Simulation summary

SrCuGe3 (space group Fmm2) by HSE06 → cell volume per atom 20.2 A^3/atom
WIr3 (space group Pmmn) by r2SCAN → cell volume per atom 14.5 A^3/atom [observed: WIr3 (P63/mmc): volume 14.35 Å³/atom (diffraction)]
Hf7Ta (space group Im-3m) by HISS → cell volume per atom 22.4 A^3/atom
Sr4Zn3F14 (space group P-62m) by PBEsol → cell volume per atom 13.4 A^3/atom [observed: Sr4Zn3F14 (Cm): volume 13.49 Å³/atom (294 K, diffraction)]
ZrSOI2 (space group P-1) by HSE06+D3 → cell volume per atom 29.2 A^3/atom
Sc3GaN4 (space group P-43m) by LDA → cell volume per atom 13.1 A^3/atom
Sr2In3Bi2 (space group C2/m) by r2SCAN → cell volume per atom 32.3 A^3/atom
K2CeAg2S4 (space group C2/m) by r2SCAN → cell volume per atom 24.5 A^3/atom
Sc5IrIn4 (space group P4/mmm) by PBEsol → cell volume per atom 20.6 A^3/atom
Mg6Se2STe3 (space group P31m) by PET-MAD-S 1.6 (machine-learned potential) → cell volume per atom 29.2 A^3/atom
Sc4PN3 (space group Pm-3m) by PBEsol → cell volume per atom 13.0 A^3/atom
K5Rb3Th2Se8 (space group P1) by HSE06 → cell volume per atom 38.6 A^3/atom
Cd5S3Te2 (space group R3m) by r2SCAN → cell volume per atom 29.1 A^3/atom
Rh5SiGe2 (space group Pmc21) by MACE-MPA-0 (machine-learned potential) → cell volume per atom 14.1 A^3/atom
Sc4HfZr3Ir4Co4 (space group P-43m) by PET-OMat-S (machine-learned potential) → cell volume per atom 16.8 A^3/atom
Ba5SrZrO8 (space group Immm) by SevenNet-l3i5 (machine-learned potential) → cell volume per atom 21.0 A^3/atom